DFT results

* CsGdZnTe3 (Cmcm): r²SCAN+D3 a-axis length 4.414 Å, cell parameter along the b axis 16.771 Å, lattice constant c 11.720 Å; vs experiment: a = 4.416, b = 16.715, c = 11.699 Å (153 K, X-ray diffraction, on the paper's own axes)
* diiron arsenide (P4/nmm): MS2 spin magnetic moment of Fe 2.44 Bohr magnetons; vs experiment: ordered moment 1.28 μB (Cu2Sb type, for Fe, site M(I))
* zinc-blende gallium monoarsenide: DFT-PBE mean atomic volume 23.7 Å^3/atom; vs experiment: volume 22.59 Å³/atom (diffraction)
* Nb4AlC3 MAX phase: vdW-DF3-opt2 mean atomic volume 12.9 Å^3/atom
* CsCdAuS2 (Cmme): DFT-PBEsol E_f -0.73 eV atom⁻¹
* protonated trititanate (C2/m): revPBE+D3 E_f -2.35 eV atom⁻¹
* sillenite Bi12TiO20: vdW-DF-cx compression modulus 63 GPa
* Li2B4O7 (I41cd): BLYP (remark: of the electrons alone, at long wavelengths) refractive index n 1.57, birefringence magnitude 0.0535; vs experiment: refractive index 1.6088 (single crystal, at 632.82 nm, in the basal plane, 298 K), size of the birefringence 0.055 (at 1014 nm)